DFT results

Q: What does Boltzmann equation in r2SCAN give for TlPb6BiNiSi6O21 (R32) (remark: without scattering by spins)?
A: The max-to-min anisotropy ratio of the phonon thermal conductivity at 300 K from r²SCAN BTE calculations is 1.40, the κ_lat along the lowest-conductivity axis (T = 300 K, BTE, r²SCAN) is 0.61 W m⁻¹ K⁻¹ and the average lattice thermal conductivity at 300 K from the Boltzmann transport equation with r2SCAN is 0.69 W m⁻¹ K⁻¹.

Q: What does Boltzmann equation in r2SCAN give for tetragonal Mg14CdZnO16 (No. 123)?
A: The max-to-min anisotropy ratio of the phonon thermal conductivity at 300 K from r²SCAN BTE calculations is 1.03, the lattice thermal conductivity along the least conductive direction at 300 K (r2SCAN) is 15.6 W m⁻¹ K⁻¹, the ⟨Γ/ω⟩ (phonon BTE, r2SCAN, 300 K) is 1.27 % and the average lattice thermal conductivity at 300 K from the Boltzmann transport equation with r2SCAN is 15.76 W m⁻¹ K⁻¹.

Q: What does Boltzmann equation in r2SCAN+rVV10 give for rhombohedral ZnGa4P4S (No. 160)?
A: The max-to-min anisotropy ratio of the phonon thermal conductivity at 300 K from r²SCAN BTE calculations is 1.38, the κ_lat along the lowest-conductivity axis (T = 300 K, BTE, r²SCAN) is 26.12 W m⁻¹ K⁻¹, the ⟨Γ/ω⟩ (phonon BTE, r2SCAN, 300 K) is 0.85 % and the direction-averaged lattice thermal conductivity κL at 300 K from dispersion-corrected r2SCAN is 32.8 W m⁻¹ K⁻¹.

Task: estimate the Boltzmann equation in r2SCAN result for rhombohedral CoGaV3Se8 (No. 160) (remark: without scattering by spins).
Answer: max-to-min anisotropy ratio of the phonon thermal conductivity at 300 K from r²SCAN BTE calculations 1.39, κ_lat along the lowest-conductivity axis (T = 300 K, BTE, r²SCAN) 4.36 W m⁻¹ K⁻¹ and average κL (r2SCAN, 300 K) 5.5 W m⁻¹ K⁻¹

Task: estimate the Boltzmann equation in r2SCAN+rVV10 result for In7AlP8 (F-43m).
Answer: max-to-min anisotropy ratio of the phonon thermal conductivity at 300 K from r²SCAN BTE calculations 1.00, κ_lat along the lowest-conductivity axis (T = 300 K, BTE, r²SCAN) 35.41 W m⁻¹ K⁻¹, ⟨Γ/ω⟩ (phonon BTE, r2SCAN, 300 K) 0.40 % and direction-averaged lattice thermal conductivity κL at 300 K from dispersion-corrected r2SCAN 35.4 W m⁻¹ K⁻¹

Q: What does Boltzmann equation in r2SCAN give for tetragonal zinc germanium diarsenide (ZnGeAs2) (No. 112) (remark: without scattering by electrons)?
A: The max-to-min anisotropy ratio of the phonon thermal conductivity at 300 K from r²SCAN BTE calculations is 1.04, the κ_lat along the lowest-conductivity axis (T = 300 K, BTE, r²SCAN) is 19.43 W m⁻¹ K⁻¹ and the average κL (r2SCAN, 300 K) is 19.7 W m⁻¹ K⁻¹.
In the lab, ZnGeAs2 (I-42d) shows a thermal conductivity of 11 W/(m K) (300 K).

Task: estimate the Boltzmann equation in r2SCAN+rVV10 result for triclinic CrSiS3 (No. 2) (remark: without scattering by spins).
Answer: max-to-min anisotropy ratio of the phonon thermal conductivity at 300 K from r²SCAN BTE calculations 2.78, κ_lat along the lowest-conductivity axis (T = 300 K, BTE, r²SCAN) 1.38 W m⁻¹ K⁻¹ and direction-averaged lattice thermal conductivity κL at 300 K from dispersion-corrected r2SCAN 2.9 W m⁻¹ K⁻¹

Q: What does Boltzmann equation in r2SCAN give for monoclinic gadolinium orthoniobate (GdNbO4) (No. 15) (remark: without scattering by spins)?
A: The max-to-min anisotropy ratio of the phonon thermal conductivity at 300 K from r²SCAN BTE calculations is 1.34, the κ_lat along the lowest-conductivity axis (T = 300 K, BTE, r²SCAN) is 3.85 W m⁻¹ K⁻¹ and the average lattice thermal conductivity at 300 K from the Boltzmann transport equation with r2SCAN is 4.63 W m⁻¹ K⁻¹.

Task: estimate the Boltzmann equation in r2SCAN result for VSe (P63/mmc) (remark: without scattering by spins).
Answer: max-to-min anisotropy ratio of the phonon thermal conductivity at 300 K from r²SCAN BTE calculations 1.56, κ_lat along the lowest-conductivity axis (T = 300 K, BTE, r²SCAN) 15.30 W m⁻¹ K⁻¹ and average κL (r2SCAN, 300 K) 18.2 W m⁻¹ K⁻¹

Q: What does Boltzmann equation in r2SCAN+rVV10 give for orthorhombic Ba9Cd4Sb8Te (No. 44)?
A: The max-to-min anisotropy ratio of the phonon thermal conductivity at 300 K from r²SCAN BTE calculations is 1.98, the κ_lat along the lowest-conductivity axis (T = 300 K, BTE, r²SCAN) is 0.62 W m⁻¹ K⁻¹, the average frequency-normalised phonon broadening at 300 K from r2SCAN including dispersion interactions is 2.9 % and the average lattice thermal conductivity at 300 K from the Boltzmann transport equation with r2SCAN is 0.89 W m⁻¹ K⁻¹.

Q: What does Boltzmann equation in r2SCAN give for Cs2TlCuVTe4 (Pna21) (remark: without scattering by spins)?
A: The max-to-min anisotropy ratio of the phonon thermal conductivity at 300 K from r²SCAN BTE calculations is 1.84, the κ_lat along the lowest-conductivity axis (T = 300 K, BTE, r²SCAN) is 0.20 W m⁻¹ K⁻¹ and the average κL (r2SCAN, 300 K) is 0.26 W m⁻¹ K⁻¹.

Task: estimate the Boltzmann equation in r2SCAN result for CrZrV2O6 (Ibca) (remark: without scattering by spins).
Answer: max-to-min anisotropy ratio of the phonon thermal conductivity at 300 K from r²SCAN BTE calculations 1.14, κ_lat along the lowest-conductivity axis (T = 300 K, BTE, r²SCAN) 5.25 W m⁻¹ K⁻¹ and average lattice thermal conductivity at 300 K from the Boltzmann transport equation with r2SCAN 5.53 W m⁻¹ K⁻¹

Q: What does Boltzmann equation in r2SCAN+rVV10 give for rhombohedral ordered Cd0.8Zn0.2Te (No. 160)?
A: The max-to-min anisotropy ratio of the phonon thermal conductivity at 300 K from r²SCAN BTE calculations is 1.06, the κ_lat along the lowest-conductivity axis (T = 300 K, BTE, r²SCAN) is 3.57 W m⁻¹ K⁻¹, the average frequency-normalised phonon broadening at 300 K from r2SCAN including dispersion interactions is 2.3 % and the average lattice thermal conductivity at 300 K from the Boltzmann transport equation with r2SCAN is 3.72 W m⁻¹ K⁻¹.